Formula, Space group, System, Functional, V/N [Å3/atom], measured
ordered In0.25Ga0.75As0.5Sb0.5, R3m, (11-20) plane strained biaxially by +3%, PET-OMat-S (machine-learned potential), 29.6, -
Sr2SSe, R-3m, -, PET-OMAD-S (machine-learned potential), 28.2, -
InSb, P4_2/mnm, -, DFT (LDA), 35.2, InSb (F-43m): volume 33.98 Å³/atom (diffraction)
CrAl5, P6_322, -, DFT (LDA), 14.0, -
B2AsSb, R3m, -, BEEF-vdW, 16.3, -
BeHg2Zn2Se5, I-4m2, +2.4% uniaxial deformation along [100], DFT-r2SCAN, 24.2, -
CsTaN2, I-42d, -, PET-MAD-S 1.6+D3(BJ) (machine-learned potential), 20.9, -
InGaAl4N5As, Cm, -, SOGGA11, 12.9, -
Zn3SSe2, P31m, -, r2SCAN0, 21.6, -
Cd2ZnSe3, Cc, -, DFT-PBEsol, 26.0, -
YAuOSe, P4/nmm, -, MS-PBEl, 18.3, -
In2SSe2, Cc, -, DFT-r2SCAN, 29.2, -
Ti3O, Cmcm, -, DFT-r2SCAN, 14.5, Ti3O (P-31c): volume 13.72 Å³/atom (diffraction)
ordered TaZr0.5Ti0.5Si, C2/m, -, PET-OMat-S (machine-learned potential), 16.7, -
GaAlS2Se, Cm, +1.2% uniaxial strain along [010], DFT (LDA), 21.8, -
BaH2CdO2Cl2, P3m1, -, mBEEF, 18.6, -